Simulation summary

With PET-MAD-S 1.6 (machine-learned potential), we obtain for AlGa<sub>3</sub>As<sub>2</sub>Sb<sub>2</sub> (P3m1) an elastic constant C<sub>44</sub> of 29.60 GPa, a Poisson's ratio (Hill) of 0.249, a Vickers hardness H<sub>V</sub> from an empirical formula of 5.307 GPa, an aggregate compressional wave velocity V<sub>P</sub> of 4.558 km/s, a polycrystalline shear wave velocity of 2.636 km/s and a Debye temperature (elastic) of 294.7 K.
Calculations on VTiGe<sub>2</sub>Si<sub>2</sub> (F222) with GGA-PBEsol yield a bulk resistivity at room temperature of 16.4 μΩ·cm.
Calculations on Mn2CuSi (P4/mmm) with PET-OMat-S (machine-learned potential) yield an atomic volume of 12.0 Å³/atom.
With HSE, we obtain for CdK<sub>4</sub>As<sub>2</sub> (R-3m) a theoretical min. direct gap of 1.336 eV.
Calculations on Ru2CuAl3 (Cmmm) (on the lattice of Ru2AuAl3) with PET-OMAD-S (machine-learned potential) (remark: without LO-TO splitting) yield an ω<sub>max</sub>(Γ) of 355 1/cm.
With PET-OMAD-S (machine-learned potential), we obtain for Ag<sub>3</sub>BaGe (I4mm) an atomic volume of 23.0 Å³/atom.
Calculations on Be<sub>4</sub>S<sub>3</sub>O (P-43m) (on the lattice of Be4Se3O) with HSE yield a theoretical min. direct gap of 3.575 eV.
With GGA-PBEsol, we obtain for Ti6O (P-31m) (-1% biaxial strain in the (11-20) plane) a DOS near E<sub>F</sub> (about ±0.2 eV) of 0.744 states/eV per atom, an elastic strain energy of 2.236 meV per atom and a mean in-plane stress (negative in compression) of -2.502 GPa.
Calculations on AlN (F-43m) (+2% biaxial strain in the (001) plane) with HSE yield a theoretical min. direct gap of 5.280 eV. Experimentally, AlN (F-43m) has a smallest direct gap of 5.93 eV (film, spectroscopic ellipsometry).
Calculations on Sn<sub>2</sub>AgCuN<sub>2</sub>O<sub>2</sub> (Pm) with MACE-MPA-0 (machine-learned potential) (remark: without LO-TO splitting) yield an ω<sub>max</sub>(Γ) of 712 1/cm.
Calculations on SnSrC (P4/nmm) with HSE yield a theoretical energy gap of 0.00 eV.
With GGA-PBEsol, we obtain for Ti<sub>2</sub>LaSi<sub>4</sub> (I4/mmm) a DOS near E<sub>F</sub> (about ±0.2 eV) of 0.447 states/eV per atom.
With HSE, we obtain for Al<sub>2</sub>GaScInN<sub>5</sub> (Cm) an atomic volume of 12.2 Å³/atom.
With GGA-PBEsol, we obtain for RuTiK<sub>2</sub>F<sub>6</sub> (Fm-3m) (remark: doubtful) a minimum optical phonon frequency ω<sub>min</sub> at the Γ point (imaginary modes negative) of -75.46 1/cm.
Calculations on SnAg<sub>4</sub>Sb (P4/mmm) (+1.5% biaxial strain in the (110) plane) with AM05 (remark: doubtful) yield an elastic strain energy of 3.463 meV per atom.
Calculations on rock-salt SrO (Fm-3m) (+1.6% biaxial strain in the (001) plane) with LDA yield a low-frequency dielectric constant of 20.9. When unstrained SrO (Fm-3m) is measured, the static permittivity is 13.